DFT results

Crystal	Space group	Case	measured	Method	Remark	Result
KPrS₂ (potassium praseodymium sulfide)	R-3m, No. 166	-	-	PBEsol+SOC	-	largest spin moment on one atom 1.855 μB; largest orbital moment on one atom, in size 1.991 μB
TiFe₂Ge (titanium iron germanide)	Fm-3m, No. 225	constrained to the HfFe₂Ge lattice	-	DFT-LDA	-	largest spin moment on one atom 0.000 μB
La₃FeO₆ (lanthanum iron oxide)	Cmc2₁, No. 36	FM spin arrangement	-	LAK	-	largest spin moment on one atom 3.950 μB
VW₃Se₇Te	P3m1, No. 156	-	-	SCAN	-	largest spin moment on one atom 1.072 μB
2H-CuCrO₂	-	(0001) plane strained biaxially by +1.5%	unstrained CuCrO2 (R-3m): ordered moment 2.8 μB (single crystal, for Cr, 5 K, neutron diffraction)	r²SCAN	-	largest spin moment on one atom 2.756 μB
Cs₂ReCl₆ (cesium rhenium chloride)	Fm-3m, No. 225	-	-	DFT-LDA	-	largest spin moment on one atom 1.669 μB
VTe2	P-6m2	spins ferromagnetic	-	vdW-DF2	-	largest spin moment on one atom 1.103 μB
NdSH	P4/nmm, No. 129	-	-	HSE06+SOC	-	largest spin moment on one atom 2.794 μB; largest orbital moment on one atom, in size 2.315 μB
BaSrCaFeO6	P4/nmm	-	-	HSE	-	largest spin moment on one atom 2.627 μB
TiVHf₂S₈ (titanium vanadium hafnium sulfide)	P-3m1, No. 164	-	-	PBEsol+SOC	-	largest spin moment on one atom 1.112 μB; largest orbital moment on one atom, in size 0.012 μB
OsS₂Br₁₂	C2/m, No. 12	-	-	HSE	-	largest spin moment on one atom 1.395 μB
C₆H₈Cl₆Cu₂N₄	P-1, No. 2	(001) plane strained biaxially by -1.6%	-	rVV10	not the ground state	largest spin moment on one atom 0.519 μB; energy relative to the unstrained cell 1.013 meV/atom; mean in-plane stress, positive in tension -0.681 GPa
Ca2CrSbO6	C2/m	spins up-up-down	Ca2CrSbO6 (P21/c): ordered moment 2.564 μB (for Cr, 2 K, neutron powder diffraction)	optPBE-vdW	-	largest spin moment on one atom 2.722 μB; energy relative to the parallel start 8.878 meV per Cr atom
cubic perovskite TlMnF₃	-	+2% strain applied along the [001] axis	unstrained TlMnF3 (cubic perovskite, Pm-3m): ordered moment 4.9 μB (for Mn, 4.2 K, neutron diffraction)	B3PW91	-	largest spin moment on one atom 4.606 μB
Ca₂MnSbO₆	C2/m, No. 12	[001]–[010] shear strain: +2.4%	-	GGA-PBEsol	not the ground state	largest spin moment on one atom 3.253 μB; energy relative to the unstrained cell 1.717 meV/atom; shear stress 1.953 GPa
CoPtF₆ (cobalt platinum fluoride)	P-31c, No. 163	-	-	HISS	-	largest spin moment on one atom 2.737 μB
PbMn₂F₆ (lead manganese fluoride)	P-31m, No. 162	spins antiparallel between neighbouring (11-20) planes	-	SCAN+rVV10	-	largest spin moment on one atom 4.594 μB; energy relative to the ferromagnetic start 3.61 meV per Mn atom
BaFeRhO₆ (barium iron rhodium oxide)	P312, No. 149	at a pressure of 3 GPa	-	r2SCAN-L	doubtful	largest spin moment on one atom 2.027 μB
CdMnSSe	Pmm2, No. 25	spins antiparallel between neighbouring (010) planes	-	r²SCAN	-	largest spin moment on one atom 4.194 μB
trirutile WV₂O₆	-	+1.5% [100] uniaxial strain, lateral dimensions fixed	unstrained WV2O6 (P42/mnm): ordered moment 0.9 μB (for V, neutron powder diffraction)	HSE	-	largest spin moment on one atom 1.641 μB
Ac₂CrAlO₆ (actinium chromium aluminum oxide)	P4/mmm, No. 123	-	-	M05-2X	not the ground state	largest spin moment on one atom 2.823 μB
Ba₂NiF₆ (barium nickel fluoride)	P-3m1, No. 164	-	Ba2NiF6 (tetragonal, I4/mmm): ordered moment 1.9 μB (for Ni, 4.2 K)	rSCAN	-	largest spin moment on one atom 1.741 μB
Sr₂MnNbO₆ (strontium manganese niobium oxide)	I4/m, No. 87	-	-	r²SCAN	-	largest spin moment on one atom 3.641 μB; median energy of the optical transitions 5.837 eV; energy relative to the Fm-3m structure -16.60 meV/atom
Sr₂CaRuO₆ (strontium calcium ruthenium oxide)	I4/m, No. 87	(001) plane strained biaxially by -0.8%	-	HSE	-	largest spin moment on one atom 1.183 μB; energy relative to the unstrained cell 1.239 meV/atom; mean in-plane stress, positive in tension -1.851 GPa
CrMnSe₄ (chromium manganese selenide)	C2/m, No. 12	-	-	HSE	-	largest spin moment on one atom 3.649 μB
Rb₂ReF₆ (rubidium rhenium fluoride)	P-3m1, No. 164	constrained to the K₂ReF₆ lattice	-	OFR2	-	largest spin moment on one atom 2.486 μB
LiCoF₄ (lithium cobalt fluoride)	Cmmm, No. 65	-	LiCoF4 (P21/c): ordered moment 3.62 μB (for Co, at 2 K, by neutron diffraction, on a powder)	GGA-PBEsol	not the ground state	largest spin moment on one atom 3.044 μB
AmNTe	P4/nmm, No. 129	-	-	HSEsol	-	largest spin moment on one atom 5.105 μB
C16H24I4CuN2	C2	-	-	PBEsol+SOC	-	largest spin moment on one atom 0.302 μB; largest orbital moment on one atom, in size 0.029 μB
Ba₂OsBiO₆ (barium osmium bismuth oxide)	R-3, No. 148	-	-	r²SCAN	-	largest spin moment on one atom 2.143 μB
BaEuCu₂Se₂F₂	P4mm, No. 99	(001) plane strained biaxially by +1%	-	r²SCAN	-	largest spin moment on one atom 6.567 μB
MnBeSe2	P-4m2	spins up-up-down	-	PBEsol+SOC	-	largest spin moment on one atom 4.134 μB; largest orbital moment on one atom, in size 0.023 μB; energy relative to the parallel start -175.2 meV per Mn atom